DFT results

When manganese replacing magnesium in MgTi (P4/nmm) (substitution level 1/18) is calculated with HSE12s, the density of electronic states g(E) within roughly 0.4 eV on either side of the Fermi level is 0.358 states/eV per atom, the spin polarisation near the Fermi level is -15.10 % and the highest spin magnetic moment among all atomic sites is 4.680 Bohr magnetons.

When Y4Ag4SeS3Te4 (Pm) is calculated with r2SCAN, the directionally averaged hole effective mass (harmonic mean) is 0.574 m_e and the E_mix (ref. YAgSeTe and YAgSTe, both R-3m) is 3.473 meV atom⁻¹.

When a neutral indium monovacancy in CaZnIn (Pnma) (24-atom simulation cell) is calculated with r²SCAN+SOC, the density of electronic states g(E) within roughly 0.4 eV on either side of the Fermi level is 0.424 states/eV per atom.

When ScZn2 (P63/mmc) is calculated with PET-OMat-S (machine-learned potential), the formation enthalpy is -0.3 eV per atom.

When hydrogen replacing carbon (4-fold site) in Al8C3N4 (R-3m) (substitution level 1/9) is calculated with r²SCAN+D3(BJ), the energy of substitution is 1.4 eV.

When Sb substituting for P (3-fold site) in BaP3 (C2/m) (1 in 24) is calculated with r²SCAN+rVV10, the calculated largest energy gap near the Fermi level is 0.704 eV and the calculated energy of the lowest unoccupied state relative to the highest occupied state is 0.704 eV.

When the (010) surface of Y2IrSi (Amm2) (6.2 Å film) is calculated with HSE12 (remark: doubtful: it includes the strain energy of another functional's geometry), the surface formation energy is 1.4 J/m^2.

We ran LDA+U on KFeMo2O8 (P-3m1) and found that its calculated bandgap is 1.9 eV.

We ran LDA on Cd substituting for Mg in CaMgSn (Pnma) (25% Cd) (remark: doubtful: the cell isn't fully relaxed) and found that its density of electronic states g(E) within roughly 0.4 eV on either side of the Fermi level is 0.207 states/eV per atom.

We ran HSE06 on a neutral Co-on-Ni antisite in IrCoNi2Al4 (R-3m) (32-atom cell) and found that its density of electronic states g(E) within roughly 0.4 eV on either side of the Fermi level is 0.175 states/eV per atom, its spin polarisation near the Fermi level is 33.01 %, its total magnetization of the cell is 9.113 Bohr magnetons and its highest spin magnetic moment among all atomic sites is 1.567 Bohr magnetons.

When sodium replacing niobium in palmierite-type Ba3Nb2O8 (R-3m) (substitution level 1/4) is calculated with RS-DDH, the calculated largest energy gap near the Fermi level is 1.541 eV, the calculated energy of the lowest unoccupied state relative to the highest occupied state is 0.000 eV, the total magnetization of the cell is 4 Bohr magnetons and the highest spin magnetic moment among all atomic sites is 0.987 Bohr magnetons.

When a neutral cadmium monovacancy (site 1 of 2) in Cd3S2Se (Immm) (30-atom simulation cell) is calculated with PBEsol, the density of electronic states g(E) within roughly 0.4 eV on either side of the Fermi level is 0.442 states/eV per atom.

We ran r²SCAN+SOC on calcium replacing strontium in SrNi2Si2N (I4/mmm) (substitution level 1/5) (remark: doubtful: it includes the strain energy of another functional's geometry) and found that its energy of substitution is -0.1 eV.

When Cu3SbTe4 (I-42m) is calculated with r2SCAN, the cell volume per atom is 28 Å^3/atom.

We ran PBEsol on Ta4W3 (Cm) and found that its calculated bandgap is 0.0 eV.

We ran PET-MAD-S 1.6 (machine-learned potential) on Mg6S4TeSe (P1) and found that its cell volume per atom is 25 Å^3/atom.

When lanthanum replacing strontium in LiSrP (P-6m2) (substitution level 1/8) is calculated with PBEsol+D3(BJ) (remark: doubtful: it includes the strain energy of another functional's geometry), the energy of substitution is -0.1 eV.

We ran r2SCAN on a neutral arsenic monovacancy in Nb4AsP3 (Pc) (pure-element reservoirs, 32-atom supercell) and found that its formation energy is 3.8 eV.

When RbLiSnBr3Cl3 (P1) is calculated with AM05, the E_mix (ref. RbLiSnCl6 and RbLiSnBr6, both P312) is -0.893 meV atom⁻¹.

When a neutral platinum monovacancy in WPtCu (P4/nmm) (pure-element reservoirs, 54-atom supercell) is calculated with r2SCAN, the formation energy is 2.7 eV.

When Lu3ScIn2F14 (Imm2) is calculated with SevenNet-0 (machine-learned potential), the formation enthalpy is -3.6 eV per atom.

We ran LDA on chalcopyrite magnesium silicon diphosphide (I-42d) and found that its calculated bandgap is 1.1 eV. Experiment gives it a band gap of 2.34 eV (chalcopyrite, UV-vis-NIR transmittance).

When tungsten replacing titanium (site 5 of 5) in Hf2ZrTi5N8 (R3m) (20% W doping) is calculated with PBEsol, the density of electronic states g(E) within roughly 0.4 eV on either side of the Fermi level is 0.395 states/eV per atom.

When bismuth replacing tantalum in TiTaMoRu (F-43m) (substitution level 1/8) is calculated with HSE06, the energy of substitution is 2.0 eV.